First-principles data

SOGGA11 run on Cu6GaZn (space group P-6m2) finished: volume = 13.3 Å³/atom
GGA-PBEsol run on Ga3Ge2O14Sr3Ta (space group P321), +2% biaxial strain parallel to (0001) finished: mean electron mass = 0.40 m_e
PET-OMAD-S (machine-learned potential) run on Cd6SnS3Se4 (space group Cm), +2% biaxial strain in the (001) plane, other dimensions held finished: energy relative to the unstrained cell = 7.866 meV/atom, mean in-plane stress, positive in tension = 2.757 GPa
evGW0@r2SCAN run on C5H5BO4 (space group P21/c), -2.4% biaxial strain parallel to (001) finished: theoretical smallest direct gap = 5.587 eV
GGA-PBEsol run on CoCuAl3 (space group I4mm) finished: density of states within about 0.2 eV of the Fermi level = 0.407 states/eV per atom
HSE run on GeO6PbSe (space group P312) finished: theoretical smallest direct gap = 3.770 eV
GGA-PBEsol run on CrSn2 (space group P6222), +0.75% biaxial strain parallel to (0001) finished: volume = 19.8 Å³/atom; vs expt.: unstrained CrSn2 (Fddd): volume = 19.60 Å³/atom (diffraction)
HSE run on As2BaO8V (space group C2/m), pressurized to 5 GPa finished: net moment = 0.08 μB/atom
r2SCAN-L run on Zn3Sb2 (space group C2/m), -1.2% biaxial strain in the (010) plane finished: theoretical band gap = 0.00 eV
r²SCAN run on Cr2TaHfC4 (space group P2/m) (remark: not the ground state) finished: density of states within about 0.2 eV of the Fermi level = 0.336 states/eV per atom, spin polarisation near the Fermi level = 56.94 %, shear modulus (Hill average) = 188.8 GPa, Young's modulus (Hill average) = 453.7 GPa, largest spin moment on one atom = 2.283 μB, Poisson's ratio (Hill average) = 0.202
HSEsol run on Ba3O9SrTa2 (space group P-3m1) finished: theoretical band gap = 4.91 eV
r²SCAN run on AsMnMo (space group P42/mmc) finished: density = 8.329 g/cm³, mean distance to the nearest neighbour = 2.448 Å
r²SCAN run on Br5Cs2MoO (space group I4mm) finished: net moment = 0.11 μB/atom
SOGGA11 run on Ti3SbO2 (space group P-3m1), at 6 GPa finished: volume = 12.8 Å³/atom
LDA run on scheelite-type BaWO4 (space group I41/a), -1.5% biaxial strain in the (001) plane finished: theoretical smallest direct gap = 4.650 eV
r²SCAN run on Pb6Hg2TeSSe6 (space group I4mm) finished: energy of formation = -0.47 eV/atom
PBEsol+U run on CsCuF3 (space group P4/mbm) finished: largest spin moment on one atom = 0.775 μB
PET-OMat-S (machine-learned potential) run on Al4NiRh (space group Cmmm) finished: energy of formation = -0.59 eV/atom
r²SCAN run on monoclinic NbTe2 (space group C2/m) finished: lattice constant a = 15.06 Å, lattice constant b = 3.694 Å, lattice constant c = 9.606 Å, density = 6.987 g/cm³, mean distance to the nearest neighbour = 2.750 Å, β of the conventional cell = 111.7 °; vs expt.: a = 19.436, b = 3.645, c = 9.327 Å (single crystal, 295 K, single-crystal XRD, on the paper's own axes), density = 7.6 g/cm³
HSE06+D3(BJ) run on Nb2PtS4Se2 (space group C2/m), under biaxial strain of +2.4% in the (010) plane, other dimensions fixed finished: density of states within about 0.2 eV of the Fermi level = 0.137 states/eV per atom
r²SCAN run on Ag4CoCu3 (space group P3m1), -0.75% biaxial strain parallel to (10-10) finished: volume = 14.5 Å³/atom
HSE run on AlGaMg6 (space group P4/mmm) finished: density of states within about 0.2 eV of the Fermi level = 0.352 states/eV per atom
rVV10+U run on Sm2ZnSi (space group P4/mmm) finished: net moment = 3.07 μB/atom
r²SCAN run on Fe4MgTi3 (space group R-3m) (remark: doubtful) finished: energy of formation = -0.04 eV/atom